Simulation summary

## Fe9Pd2Pt in P4/mmm, (001) plane strained biaxially by -1%
DFT-PBEsol results
net magnetic moment: 2.09 μB per atom

## ScIn3O6 in R3, on the lattice of In3GaO6
DFT-PBEsol results
mean electron effective mass: 0.28 electron masses

## AlCuO4Si in I212121, at 3 GPa
DFT (r2SCAN) results
volume: 10.6 Å³ per atom

## gahnite (Al2O4Zn), (001) plane strained biaxially by +1.2%
DFT (LDA) results
mean electron effective mass: 0.35 electron masses

## CdI2-type RhTe2
MACE-MPA-0 (machine-learned potential) results
volume: 25.3 Å³ per atom
measured: RhTe2 (Pa-3): volume 22.27 Å³/atom (diffraction)

## ordered Cd0.75Zn0.25S0.75Se0.25 in R3m
PBEsol+D3 results
bulk modulus: 77 GPa

## WMo in Cmme, +0.8% biaxial strain in the (001) plane
DFT (r2SCAN) results
volume: 15.9 Å³ per atom

## InGaS3 in C2/m
DFT (r2SCAN) results
lattice constant a: 15.62 Å
lattice constant b: 3.819 Å
lattice constant c: 7.405 Å
density: 4.340 g/cm³
mean distance to the nearest neighbour: 2.429 Å
β of the conventional cell: 103.4 °